compound & space group & system & theory & remark & result & measured \\
\hline
NpO & Fm-3m & - & DFT-PBEsol & - & average volume per atom 13.7 Å^3/atom & - \\
VRu$_{2}$Zn & Fm$\bar{3}$m, #225 & (110) face, film thickness 6.3 Å & SevenNet-0 (machine-learned potential) & - & γ$_{surf}$ 2.21 J/m2 & - \\
ordered K$_{0.2}$Na$_{0.8}$I & I4/mmm, #139 & (100) face, film thickness 9.3 Å & DFT (r2SCAN) & - & EA 1.81 eV & - \\
Ti$_{2}$Mo$_{6}$CN$_{3}$ & C2, #5 & neutral N-site vacancy (next to 6 Mo), supercell of 36 atoms & DFT-PBEsol & - & density of electronic states g(E) within roughly 0.4 eV on either side of the Fermi level 0.536 states/eV per atom & - \\
ordered Hf$_{0.8}$Zr$_{0.2}$SSe & P3m1, #156 & I at the Se position (site 4 of 5), site fraction 1/15 & rVV10 & doubtful & cell spin magnetic moment 0.458 μ_B; maximum site-projected spin moment 0.067 μ_B & - \\
Mg$_{4}$Rh$_{3}$Ni & R$\bar{3}$m, #166 & neutral Rh on the Ni site, 32-atom supercell, referenced to the pure elements & DFT (r2SCAN) & - & E$_{form}$ -0.54 eV & - \\
ZrNb2VN4 & Pmm2 & - & PBEsol+DMFT & - & maximum long-time d-shell magnetic moment in the paramagnetic phase 0.242 μ_B; highest instantaneous on-site magnetic moment of the d electrons 1.720 μ_B & - \\
ordered Hg$_{0.25}$Zn$_{0.75}$Se$_{0.75}$Te$_{0.25}$ & Pm, #6 & - & PET-MAD-S 1.6 (machine-learned potential) & - & formation energy from the elements -0.63 eV/atom & - \\
Y6ScGaN8 & P2/m & neutral Li interstitial, 32-atom cell, from the pure elements & SevenNet-l3i5 (machine-learned potential) & - & E$_{form}$ 0.25 eV & - \\
V$_{4}$Rh$_{4}$Co & I4/mmm, #139 & (001) face, film thickness 3.6 Å & r2SCAN+rVV10 & - & γ$_{surf}$ 2.99 J/m2 & - \\
Ti$_{2}$TaRu$_{6}$Al$_{3}$ & P$\bar{3}$m1, #164 & - & r2SCAN+SOC & - & density of electronic states g(E) within roughly 0.4 eV on either side of the Fermi level 0.660 states/eV per atom & - \\
Bi$_{2}$SSe$_{2}$ & Pnma, #62 & (010) face, film thickness 4.1 Å & HSE12 & - & EA 3.98 eV & - \\
Zr$_{2}$TiMoC$_{4}$ & R3m, #160 & P at the C position (next to 3 Mo and 3 Zr), site fraction 1/16 & r2SCAN+SOC & doubtful: the cell, or its vacuum, may be too small for this result & ΔE$_{sub}$ -0.41 eV & - \\
CuGaGe & F$\bar{4}$3m, #216 & (110) face, film thickness 4.1 Å & DFT-PBEsol & doubtful & density of electronic states g(E) within roughly 0.2 eV on either side of the Fermi level 0.451 states/eV per atom & - \\
USiS & P4/nmm, #129 & - & SevenNet-0 (machine-learned potential) & - & average volume per atom 18.9 Å^3/atom & volume 19.59 Å³/atom (diffraction) \\
Bi$_{3}$Sb$_{3}$S$_{4}$Te$_{5}$ & P1, #1 & Si at the Bi position (next to 3 S and 3 Te), site fraction 1/6 & HSE06+D3(BJ) & - & calculated largest energy gap near the Fermi level 0.742 eV; calculated gap between the highest occupied and lowest unoccupied levels 0.000 eV & - \\